DFT results

At the DFT-PBE level, ErVO4 [I41/amd] (remark: 4f levels left out) shows a computed Eg (direct) of 2.90 eV.
According to AM05, Sr(NO3)2 [Pa-3] has a computed Eg (direct) of 3.85 eV.
At the G0W0@HSE06 level, orthorhombic silicon(IV) selenide [Ibam] (geometry from r2SCAN plus rVV10 nonlocal correlation) shows a computed Eg (direct) of 3.94 eV.
Experiment gives SrCu2O2 (I41/amd) a band gap of 3.3 eV. According to DFT-HSE06, SrCu2O2 [I41/amd] has a computed Eg (direct) of 3.23 eV.